Compound  Symmetry  Case  Theory  Remark  Result  observed
rhombohedral PtCoO$_2$  R$\bar{3}$m  -  LAK  doubtful  density of electronic states g(E) within roughly 0.2 eV on either side of the Fermi level 0.112 states/eV per atom  -
triclinic AlCu  P$\bar{1}$  -  DFT (PBE)  -  V/N 14.1 Å³/atom  AlCu (C2/m): volume 14.03 Å³/atom (diffraction)
hexagonal HgCd$_2$S$_3$  P6$_3$mc  -  PBE0@PBE  -  calculated band gap 1.93 eV  -
tetragonal AsF$_5$  I4/m  -  r2SCAN+D3(BJ)  -  V/N 12.6 Å³/atom  AsF5 (P63/mmc): volume 15.42 Å³/atom (diffraction)
rhombohedral GeO$_2$  R32  -  DFT (PBE)  -  VRH shear modulus G 13.23 GPa; E$_{Hill}$ 35.88 GPa; C11 47.22 GPa; C12 22.29 GPa; C13 38.32 GPa  GeO2 (amorphous, vitreous): Young's modulus 43.3 GPa (298 K); GeO2 (rutile structure, P42/mnm): shear modulus 150.8 GPa (298 K, isotropic average)
Sb4AlGaN6  Cm  -  DFT (PBE)  -  electron band mass 1.25 mₑ  -
tetragonal TaWC$_2$  P4/mmm  -  SevenNet-l3i5 (machine-learned potential)  without LO-TO splitting  maximum zone-center phonon frequency (no LO-TO splitting) 441 cm^-1  -
La2FeAlO6  I4/m  -  DFT (PBEsol)  doubtful  density of electronic states g(E) within roughly 0.2 eV on either side of the Fermi level 0.500 states/eV per atom; spin polarization near the Fermi level -100 %; maximum spin magnetic moment on a single atom 0.879 μ_B  -
trigonal PbCdS$_2$  P3m1  -  DFT (PBE)  -  electron band mass 0.42 mₑ  -
Bi$_3$SbSe$_6$  -  atomically thin sheet  HSE06 hybrid DFT  -  calculated band gap 1.25 eV  -
cubic Sc$_3$AlGe  Pm$\bar{3}$m  -  PET-OMat-S (machine-learned potential)  -  VRH shear modulus G 38.15 GPa; E$_{Hill}$ 94.42 GPa; C11 165.8 GPa; C12 7.00 GPa; C44 22.23 GPa; Poisson's ratio (Voigt–Reuss–Hill average) 0.237  -
GeSiC2  R3m  +0.5% biaxial strain in the (11-20) plane  DFT (PBE)  -  calculated minimum direct band gap 2.677 eV  -
hexagonal Cd$_2$SSe  P6$_3$mc  at the lattice parameters of Hg$_2$SSe  DFT (PBE)  -  calculated band gap 0.57 eV  -
InGa4BN6  P3m1  -  r2SCAN meta-GGA  -  harmonic mean of the directional hole effective masses 0.645 mₑ  -
tetragonal Pb$_2$ZrTiO$_6$  P4/mmm  P4/mmm starting geometry  r2SCAN meta-GGA  -  V/N 13.3 Å³/atom  -
cubic K$_2$SiF$_6$  Fm$\bar{3}$m  (001)-plane biaxial strain: +1%  PET-OMat-S (machine-learned potential)  -  strain energy per atom 0.321 meV per atom; average in-plane normal stress (+ tensile, − compressive) 0.317 GPa  -